First-principles data

| Compound | Space group | System | lab value | Method | Remark | E_vac − E_CBM [eV] |
|---|---|---|---|---|---|---|
| corundum-type Ga2O3 (0001) surface | - | 6.7-Å-thick slab | Ga2O3 (β): electron affinity = 4 eV (bulk) | DFT-PBEsol | - | 4.09 |
| chalcopyrite MgSiAs2 | I-42d | (110) surface, 8.4 Å film | - | HSEsol | - | 4.12 |
| GeSe | - | sheet | - | DFT-PBE | - | 3.38 |
| InP (110) surface | - | 10.5-Å-thick slab | electron affinity = 4.4 eV ((110) face, derived from the photoelectric threshold) | DFT (r2SCAN) | - | 4.04 |
| 3R-MoSe2 | - | freestanding sheet, 1-layer slab | - | HSE06@PBE | doubtful: the step to a band edge, which was taken from another method's bands, may not hold here | 3.49 |
| ZrSiO4 (110) surface | F-43m | 5.8-Å-thick slab | - | DFT-PBE | - | 4.19 |
| InGaS2 (100) surface | Pmn21 | 3.8-Å-thick slab | - | WC | - | 4.35 |
| GaAlPAs | P3m1 | (11-20) surface, 7.9 Å film | - | DFT (LDA) | - | 3.90 |
| BiSbSTe2 | - | freestanding sheet | - | DFT (r2SCAN) | - | 4.37 |
| NaGeI3 | P21/m | freestanding sheet, 1-layer slab | - | PBE+D3(BJ) | - | 3.17 |
| LiAg3Cl4 (100) surface | C2/m | 12.8-Å-thick slab | - | HSE06@PBE | - | 4.08 |
| SnGeSe2 | R3m | (11-20) surface, 4.1 Å film | - | HSE06@PBE | - | 3.65 |